At the r²SCAN level, C6H28N6S6Pb2 [P-1, no. 2] (remark: doubtful: the cell isn't fully relaxed) shows a cell volume per atom of 11.4 Å3/atom. At the GGA-PBEsol level, beta-dimagnesium silicide (+0.8% uniaxial strain along [111]) shows a cell volume per atom of 21.2 Å3/atom. Experimentally, unstrained Mg2Si (Fm-3m) has a volume of 21.34 Å³/atom (diffraction). At the GGA-PBEsol level, Pb2NiBa [Cmcm, no. 63] (-1% uniaxial strain along [100]) shows a cell volume per atom of 27.2 Å3/atom. According to WC, orthorhombic zinc silicon nitride [Pna21, no. 33] has a cell volume per atom of 10.3 Å3/atom. According to SevenNet-0+D3(BJ) (machine-learned potential), TiAs2O6F2 [P-3m1] has a cell volume per atom of 14.7 Å3/atom. At the PET-OMat-S (machine-learned potential) level, Ni3Pd2GeSi3 [Amm2, no. 38] shows a cell volume per atom of 13.2 Å3/atom. At the SevenNet-0 (machine-learned potential) level, hexagonal close-packed aluminium (at 5 GPa) shows a cell volume per atom of 15.6 Å3/atom. As measured, Al (Fm-3m) at ambient pressure has a volume of 16.60 Å³/atom (diffraction). At the MS2 level, B2 AlIr [Pm-3m, no. 221] shows a cell volume per atom of 13.4 Å3/atom. At the r²SCAN level, GaB4Sb3P2 [R3m, no. 160] shows a cell volume per atom of 17.9 Å3/atom. At the rMS-RPBEl level, Pd3Cr [I4/mmm, no. 139] (-0.8% biaxial strain in the (001) plane) shows a cell volume per atom of 14.6 Å3/atom. According to optB88-vdW, Pt5Mo3 [P4/mmm, no. 123] has a cell volume per atom of 15.6 Å3/atom. At the SevenNet-l3i5+D3(BJ) (machine-learned potential) level, ordered Sn0.5Ge0.5O2 [I-4m2, no. 119] shows a cell volume per atom of 12.4 Å3/atom. According to GGA-PBEsol, VTaCuO6 [P1, no. 1] (remark: not the ground state) has a cell volume per atom of 11.5 Å3/atom. At the PET-OMAD-S (machine-learned potential) level, PbCd2STe2 [Imm2] shows a cell volume per atom of 34.2 Å3/atom. According to PET-OMat-S (machine-learned potential), PbPt6Ta [Cmmm, no. 65] (Cmmm order) has a cell volume per atom of 16.8 Å3/atom. According to PET-OMat-S (machine-learned potential), Cu2MoB4 [Immm, no. 71] has a cell volume per atom of 9.0 Å3/atom. According to PET-MAD-S 1.6 (machine-learned potential), ZnInAgSiTe4 [I-4, no. 82] has a cell volume per atom of 33.2 Å3/atom. At the r2SCAN+SOC level, LiLu2NbO6 [P21/c] shows a cell volume per atom of 11.6 Å3/atom. At the SevenNet-l3i5 (machine-learned potential) level, Pd2LaBaP2 [P-3m1, no. 164] (-1.2% biaxial strain in the (0001) plane) shows a cell volume per atom of 22.8 Å3/atom. According to MACE-MPA-0 (machine-learned potential), Mn3C4 [Immm, no. 71] has a cell volume per atom of 8.1 Å3/atom. At the PET-OMat-S (machine-learned potential) level, CuZrP2 [P4/nmm] (at 1.5 GPa) shows a cell volume per atom of 14.9 Å3/atom. According to HSE06+D3, C24H18N6 [P-1] (+2.4% biaxial strain in the (010) plane) has a cell volume per atom of 10.2 Å3/atom. When unstrained C24H18N6 (P-1) is measured, the volume is 10.20 Å³/atom (298 K, diffraction). At the PET-OMat-S (machine-learned potential) level, Pt4In [Imma] shows a cell volume per atom of 16.7 Å3/atom. According to vdW-DF2, BaPtZnGa2 [I-4m2] has a cell volume per atom of 25.1 Å3/atom.